First-principles data

Calculations on NaReF6 (R-3m) with DFT-PBEsol yield a volume of 14 Å³ per atom.

Calculations on Lu2AsSb (R-3m) with DFT-r2SCAN yield a volume of 25 Å³ per atom.

Calculations on WMo11 (Immm) with PET-MAD-S 1.6 (machine-learned potential) yield a volume of 16 Å³ per atom.

Calculations on GaSeS (P1) with DFT-PBEsol yield a volume of 23 Å³ per atom.

With PET-OMAD-S (machine-learned potential), we obtain for NiAs-type MgS (P63/mmc) a volume of 18 Å³ per atom. In the lab, MgS (Fm-3m) shows a volume of 17.61 Å³/atom (diffraction).

Calculations on Pb4SbAsBr2 (I-4m2) (+4.5% biaxial strain in the (001) plane) with WC yield a volume of 34 Å³ per atom.

With HSE06+D3, we obtain for C3H7PO2 (P-1) (external pressure of 2 GPa) a volume of 9 Å³ per atom.

With DFT-PBEsol, we obtain for Fe5Si (P-3m1) (biaxial ε_∥ = +0.5%, (0001) plane) a volume of 11 Å³ per atom.

With PET-OMat-S (machine-learned potential), we obtain for ordered MgSi0.5Ge0.5O3 (P1) (-0.75% axial strain in the [001] direction) a volume of 11 Å³ per atom.

With PET-OMat-S (machine-learned potential), we obtain for KLaHf2O6 (Amm2) (external pressure of 7.5 GPa) a volume of 13 Å³ per atom.

Calculations on Y2NiGe3 (P6/mmm) (biaxial ε_∥ = -1.5%, (11-20) plane) with DFT-PBEsol yield a volume of 19 Å³ per atom.

Calculations on ordered In0.125Ga0.875Te0.25Se0.75 (P3m1) (external pressure of 4 GPa) with PET-OMAD-S+D3(BJ) (machine-learned potential) yield a volume of 23 Å³ per atom.

Calculations on MoCo3 (P-6m2) with OFR2 yield a volume of 12 Å³ per atom. When MoCo3 (P63/mmc) is measured, the volume is 11.69 Å³/atom (diffraction).

With PET-OMAD-S+D3(BJ) (machine-learned potential), we obtain for cinnabar-type HgO (-1% axial strain in the [11-20] direction) a volume of 15 Å³ per atom. Measurements on unstrained HgO (Imm2) find a volume of 16.13 Å³/atom (diffraction).

Calculations on Ba2SrAlO (P4/mmm) with MS-PBEl yield a volume of 32 Å³ per atom.

With HISS, we obtain for CaTl2Bi2 (P63/mmc) a volume of 36 Å³ per atom.

With MEAM (force field), we obtain for PtCu (C2/m) a volume of 14 Å³ per atom.

With MS1, we obtain for PbSiP2 (I-42d) a volume of 23 Å³ per atom.

Calculations on BaC2 (C2/c) with DFT (LDA) yield a volume of 22 Å³ per atom.

With PET-OMat-S (machine-learned potential), we obtain for CaLaMg4Cu4 (P-1) a volume of 22 Å³ per atom.

Calculations on ordered Cs1.5Na1.5Bi (P3m1) with DFT-HSE06 yield a volume of 46 Å³ per atom.

Calculations on Au4Cu3Zn (I4/mmm) with DFT-r2SCAN yield a volume of 15 Å³ per atom.

With SevenNet-l3i5 (machine-learned potential), we obtain for NbMn8Fe3 (P3m1) a volume of 12 Å³ per atom.

With r²SCAN+D3(BJ), we obtain for orpiment (As2S3) (P21/c) (biaxial ε_∥ = -1%, (010) plane) a volume of 23 Å³ per atom. Measurements on unstrained As2S3 (P21/c) find a volume of 23.38 Å³/atom (diffraction).